First-principles data

At the MACE-MPA-0 (machine-learned potential) level, monoclinic GeCSi2O8 (C2) (remark: without LO-TO splitting) shows a top optical phonon of 1114 cm⁻¹. According to PET-MAD-S 1.6 (machine-learned potential), hexagonal Co6WTa (P-6m2) (+1.2% [11-20] uniaxial strain) has an energy relative to the unstrained cell of 1.761 meV/atom and a uniaxial stress, positive in tension of 4.098 GPa. According to r²SCAN, tetragonal CoCu3Sb2 (P4mm) (remark: doubtful) has a density of states within about 0.2 eV of the Fermi level of 0.560 states/eV per atom. At the PBEsol level, hexagonal Sn2InAg9 (P-6m2) (+2.4% (11-20) biaxial strain, out-of-plane dimension fixed) shows a density of states within about 0.4 eV of the Fermi level of 0.324 states/eV per atom. According to PBE, monoclinic SnHgGa2 (Cm) (remark: doubtful) has a mean Fermi velocity of 11.37 10⁵ m/s. At the SevenNet-l3i5+D3(BJ) (machine-learned potential) level, Mo4SSe6Te (Pm) (+1.5% uniaxial strain along [010]) shows an energy relative to the unstrained cell of 1.402 meV/atom and a uniaxial stress, positive in tension of 1.452 GPa. According to rSCAN, orthorhombic TaTi (Cmmm) has a density of states within about 0.2 eV of the Fermi level of 1.691 states/eV per atom and a mean Fermi velocity of 3.637 10⁵ m/s. At the PBE+D3(BJ) level, Janus PtSSe (P3m1) shows a bulk modulus of 68 GPa. At the r²SCAN level, TaRuS4 (P21/c) shows a volume of 16.9 Å³ per atom. According to r²SCAN, Ag6Cr2MnF18 (P-3m1) has a net moment of 0.26 μB per atom. According to PBEsol, rhombohedral BaB2ZrO6 (R-3) has a mean electron mass of 1.29 electron masses. According to PBEsol, monoclinic SnNa4O3 (Cc) has a theoretical smallest direct gap of 1.983 eV. At the r²SCAN level, a sheet of GaS shows an electron affinity of 3.72 eV. At the GFN1-xTB (tight binding) level, orthorhombic VNbTi2N4 (Pmmm) (-1% equibiaxial strain in (001)) shows a volume of 8.2 Å³ per atom. According to PET-OMAD-S (machine-learned potential), trigonal Zn3Hg3SeTe5 (P3m1) has a volume of 30.2 Å³ per atom. According to r²SCAN, orthorhombic PbAg2GeTe4 (Ama2) (-1.6% equibiaxial strain in (001)) has a hole mass (harmonic mean over directions) of 0.236 m_e, an energy relative to the unstrained cell of 2.608 meV/atom and a mean in-plane stress, positive in tension of -0.787 GPa. According to MACE-MPA-0 (machine-learned potential), TiS (P63mc) has a volume of 19.0 Å³ per atom. In experiments on TiS (R-3m), the volume is 14.86 Å³/atom (diffraction). At the PBE level, B20 NiSi (P213) shows a volume of 11.5 Å³ per atom. In experiments on NiSi (Pnma), the volume is 12.09 Å³/atom (diffraction). According to PBE+D3(BJ), tetragonal PdBi2 (-3.6% [110] uniaxial strain) has a density of states within about 0.2 eV of the Fermi level of 0.402 states/eV per atom, a mean Fermi velocity of 9.020 10⁵ m/s and a uniaxial stress, positive in tension of -1.859 GPa. According to rigid-ion Morse (force field), orthorhombic GeSiO4 (Cmmm) (+0.75% equibiaxial strain in (001)) has a volume of 9.0 Å³ per atom. At the r²SCAN+rVV10 level, tetragonal Mn2Ca2N (P4/mmm) (remark: doubtful: differences from other cells or methods may come from unequal k-meshes, smearings or other settings) shows a largest spin moment on one atom of 4.176 μB. According to r²SCAN, MgZn2O3 (P3m1) (P3m1 order with 17% unlike pairs) has a theoretical smallest direct gap of 1.682 eV. As measured, MgZn2O3 (alloy, P63mc) has a band gap of 3.99 eV (film, optical transmission). At the PBE level, fluorite-type NiSi2 (+2.4% [001] uniaxial strain) (remark: without LO-TO splitting) shows a top optical phonon of 324 cm⁻¹. At the PBE level, monoclinic SiO2 (C2/c) shows a volume of 15.6 Å³ per atom. Experimentally, SiO2 (C2/c) has a volume of 17.22 Å³/atom (diffraction).